Calculated properties

With PBE, we obtain for zeta′-Au₅Sn (R32) (with the lattice vectors of Au₅Ga) a density of states within about 0.2 eV of the Fermi energy of 0.267 states/eV per atom.

With optB88-vdW, we obtain for monoclinic IrRhCo₂ (Cm) ([010] axis strained uniaxially by -1%) a density of states within about 0.2 eV of the Fermi energy of 1.461 states/eV per atom, an avg. Fermi velocity vF of 3.121 10⁵ m/s, a spin polarization P close to the Fermi level of -2.07 % and a maximum spin magnetic moment on a single atom of 1.012 μ_B.

Calculations on orthorhombic YHf₂V (Pmm2) with optB88-vdW yield a density of states within about 0.2 eV of the Fermi energy of 1.115 states/eV per atom, an avg. Fermi velocity vF of 2.240 10⁵ m/s, a spin polarization P close to the Fermi level of 5.36 % and a maximum spin magnetic moment on a single atom of 1.779 μ_B.

Calculations on Ag (Fm-3m) with PBEsol yield a density of states within about 0.2 eV of the Fermi energy of 0.263 states/eV per atom, an avg. Fermi velocity vF of 14.21 10⁵ m/s, a free-carrier plasma energy averaged over all directions of 9.208 eV and a direction-averaged ρλ of 8.358 10⁻¹⁶ Ω m². When it is measured, the plasma energy is 9 eV.

With r²SCAN, we obtain for orthorhombic TaNbW₂C₂N₂ (Pmm2) a density of states within about 0.2 eV of the Fermi energy of 0.114 states/eV per atom.

Calculations on tetragonal Cr₂Fe₂C (P4/mmm) with PBE (remark: doubtful: the average over energy may be far from the value at the Fermi level itself, and can even change the other way) yield a density of states within about 0.2 eV of the Fermi energy of 0.902 states/eV per atom.

With vdW-DF-cx, we obtain for tetragonal dimanganese antimonide (P4/nmm) (remark: not the ground state) a density of states within about 0.2 eV of the Fermi energy of 0.875 states/eV per atom, a spin polarization P close to the Fermi level of -16.76 % and a maximum spin magnetic moment on a single atom of 3.763 μ_B. In the lab, Mn2Sb (P4/nmm) shows an ordered moment of 2.13 μB (Cu2Sb type, for Mn, site M(I)).

Calculations on hexagonal tantalum phosphide (P-6m2) with PBE yield a density of states within about 0.2 eV of the Fermi energy of 0.143 states/eV per atom.

Calculations on tetragonal Ca₂BiTaO₆ (P4/mmm) (with the lattice vectors of Sr₂BiTaO₆) with PBE yield a density of states within about 0.2 eV of the Fermi energy of 0.092 states/eV per atom.

With PBEsol, we obtain for cubic Nb₆CoCu (Pm-3) (remark: doubtful: the average over energy may be far from the value at the Fermi level itself, and can even change the other way) a density of states within about 0.2 eV of the Fermi energy of 0.952 states/eV per atom.

With LDA, we obtain for Fe (Im-3m) (-1.6% biaxial strain in the (001) plane) a density of states within about 0.2 eV of the Fermi energy of 1.061 states/eV per atom, an avg. Fermi velocity vF of 4.202 10⁵ m/s, a spin polarization P close to the Fermi level of 28.27 %, a maximum spin magnetic moment on a single atom of 1.922 μ_B, a ΔE vs. the undeformed cell of 5.639 meV atom⁻¹ and a mean in-plane stress (negative in compression) of -5.305 GPa. Experiment gives unstrained Fe (Im-3m) an ordered moment of 2.18 μB (for Fe, net of 3d and 4s parts, neutron diffraction).

Calculations on monoclinic SiAl₆ (C2/m) with PBEsol (remark: doubtful: the k-mesh, or the interpolation on it, may be too coarse) yield a density of states within about 0.2 eV of the Fermi energy of 0.389 states/eV per atom.

With optB88-vdW, we obtain for monoclinic CoPd₂Pt (P2/m) (with the lattice vectors of CoPd₂Ni) a density of states within about 0.2 eV of the Fermi energy of 1.225 states/eV per atom, an avg. Fermi velocity vF of 3.064 10⁵ m/s, a spin polarization P close to the Fermi level of -51.47 % and a maximum spin magnetic moment on a single atom of 1.884 μ_B.

Calculations on Lu2MoN2O2 (P-6m2) (at 2.5 GPa) with PBE yield a density of states within about 0.2 eV of the Fermi energy of 0.222 states/eV per atom and a maximum spin magnetic moment on a single atom of 0.496 μ_B.

Calculations on cubic MoNbCo₄ (F-43m) with PBE yield a density of states within about 0.2 eV of the Fermi energy of 1.801 states/eV per atom.

With LDA, we obtain for trigonal SnReSe₄ (P3m1) a density of states within about 0.2 eV of the Fermi energy of 0.575 states/eV per atom, a spin polarization P close to the Fermi level of 32.79 % and a maximum spin magnetic moment on a single atom of 0.645 μ_B.

With r²SCAN, we obtain for FeB-type titanium monosilicide (Pnma) (uniaxially strained by +3% along [001], zero transverse strain) a density of states within about 0.2 eV of the Fermi energy of 0.307 states/eV per atom, a ΔE vs. the undeformed cell of 12.74 meV atom⁻¹ and a uniaxial stress σ (positive in tension) of 8.772 GPa.

Calculations on VSSe (P-6m2) (+1% biaxial strain in the (0001) plane) with r2SCAN+rVV10 yield a density of states within about 0.2 eV of the Fermi energy of 0.233 states/eV per atom, a spin polarization P close to the Fermi level of -29.85 % and a maximum spin magnetic moment on a single atom of 1.048 μ_B.

Calculations on rhombohedral Sn₃Ge₆Si (R3m) with PBEsol yield a density of states within about 0.2 eV of the Fermi energy of 0.052 states/eV per atom.

Calculations on orthorhombic InCuO (Cmme) with PBE (remark: doubtful) yield a density of states within about 0.2 eV of the Fermi energy of 0.080 states/eV per atom.

With TPSS, we obtain for γ-titanium aluminide (P4/mmm) a density of states within about 0.2 eV of the Fermi energy of 0.876 states/eV per atom and an avg. Fermi velocity vF of 3.775 10⁵ m/s.

Calculations on PbSnPAs (R3m) with AM05+SOC yield a density of states within about 0.2 eV of the Fermi energy of 0.452 states/eV per atom and an avg. Fermi velocity vF of 6.843 10⁵ m/s.

Calculations on hexagonal AlTiGeN (P-6m2) (at a pressure of 1.5 GPa) with r²SCAN (remark: doubtful) yield a density of states within about 0.2 eV of the Fermi energy of 0.294 states/eV per atom.

With r²SCAN, we obtain for L12 Pt₃Ni (Pm-3m) (remark: not the ground state) a density of states within about 0.2 eV of the Fermi energy of 1.404 states/eV per atom, a spin polarization P close to the Fermi level of -41.52 % and a maximum spin magnetic moment on a single atom of 1.044 μ_B.

With AM05, we obtain for tetragonal LiAu₆Cd (P4/mmm) a density of states within about 0.2 eV of the Fermi energy of 0.297 states/eV per atom.

Calculations on hexagonal In₂SbF (P-6m2) (at a pressure of 2 GPa) with rev-vdW-DF2 (remark: doubtful) yield a density of states within about 0.2 eV of the Fermi energy of 0.417 states/eV per atom.

Calculations on cubic NiFe (Pm-3m) with PBEsol yield a density of states within about 0.2 eV of the Fermi energy of 1.595 states/eV per atom, an avg. Fermi velocity vF of 2.635 10⁵ m/s, a spin polarization P close to the Fermi level of -79.12 % and a maximum spin magnetic moment on a single atom of 2.724 μ_B. In experiments on NiFe (alloy, Fm-3m), the ordered moment is 2.6 μB (for Fe, neutron diffuse scattering).

Calculations on monoclinic BaHgPb (C2/m) ((001) in-plane biaxial strain of +4.5%, no out-of-plane cell relaxation) with PBEsol (remark: doubtful) yield a density of states within about 0.2 eV of the Fermi energy of 0.293 states/eV per atom.

With PBE, we obtain for orthorhombic Zr₃S₄ (Cmmm) a density of states within about 0.2 eV of the Fermi energy of 0.501 states/eV per atom.

With PBEsol, we obtain for orthorhombic Ta₃NbC₄ (Pmm2) a density of states within about 0.2 eV of the Fermi energy of 0.850 states/eV per atom.

Calculations on rhombohedral SnSSe (R3m) (with the lattice vectors of WSSe) with rVV10 yield a density of states within about 0.2 eV of the Fermi energy of 0.590 states/eV per atom and an avg. Fermi velocity vF of 7.065 10⁵ m/s.

Calculations on AlGa3N2Sb2 (Cm) with rev-vdW-DF2 yield a density of states within about 0.2 eV of the Fermi energy of 0.205 states/eV per atom.